Computed values

According to r²SCAN, Na2Sn5Bi (I4/mmm) has a mean density of states in a window of roughly ±0.4 eV centred on E$_F$ of 0.411 states/eV per atom.
According to PBE, a neutral H interstitial in titanium molybdenum nitride (TiMoN$_2$) (#164) (+0.5% biaxial strain in the (0001) plane, 36-atom supercell) has a mean density of states in a window of roughly ±0.4 eV centred on E$_F$ of 0.336 states/eV per atom.
At the SCAN level, V6Bi3Sb (R3m) shows a mean density of states in a window of roughly ±0.4 eV centred on E$_F$ of 0.816 states/eV per atom.
At the PBEsol level, a Cd dopant on an Al site in Ag-Cu-Al compound AgCuAl (#44) (11.1% Cd-doped) shows a mean density of states in a window of roughly ±0.4 eV centred on E$_F$ of 0.235 states/eV per atom.
According to GFN1-xTB (tight binding), B substituting for Si in Si4Ge3C (P-43m) (1 in 16) has a mean density of states in a window of roughly ±0.4 eV centred on E$_F$ of 0.246 states/eV per atom.
At the PBEsol level, a Bi dopant on a Sn site (6-fold site) in Pt-Sn compound Pt$_2$Sn$_3$ (#194) (16.7% Bi-doped) (remark: doubtful) shows a mean density of states in a window of roughly ±0.4 eV centred on E$_F$ of 0.391 states/eV per atom.
According to rev-vdW-DF2, a Si dopant on an Al site in Mo-Cr-Al compound MoCrAl (#107) (20% Si-doped) has a mean density of states in a window of roughly ±0.4 eV centred on E$_F$ of 0.749 states/eV per atom.
At the RPBE level, niobium manganese phosphide (NbMnP) (#62) shows a mean density of states in a window of roughly ±0.4 eV centred on E$_F$ of 0.781 states/eV per atom, a near-E$_F$ spin polarization of -40.26 % and a maximum local spin moment of 1.289 μB. When it is measured, the ordered moment is 1.2 μB (for Mn).
According to r²SCAN, a Ga dopant on a Si site (site 3 of 3) in Si$_5$CGe$_4$ (#119) (20% Ga-doped) (remark: doubtful) has a mean density of states in a window of roughly ±0.4 eV centred on E$_F$ of 0.139 states/eV per atom.
According to PBEsol, a Fe dopant on a Sn site in SnSi$_2$Ge$_3$ (#156) (1/4 substitution) has a mean density of states in a window of roughly ±0.4 eV centred on E$_F$ of 0.256 states/eV per atom, a near-E$_F$ spin polarization of -17.25 %, a net spin magnetization integrated over the cell of 2.15 μB and a maximum local spin moment of 1.814 μB.
At the PBE level, a Hg dopant on a Ti site (site 2 of 2) in titanium carbide (Ti$_4$C$_3$) (#166) (1/16 substitution) (remark: doubtful) shows a mean density of states in a window of roughly ±0.4 eV centred on E$_F$ of 0.586 states/eV per atom.
According to r²SCAN, a Ge dopant on a P site in Ca$_2$Sc$_2$CP$_2$ (#187) (12.5% Ge-doped) has a mean density of states in a window of roughly ±0.4 eV centred on E$_F$ of 0.266 states/eV per atom.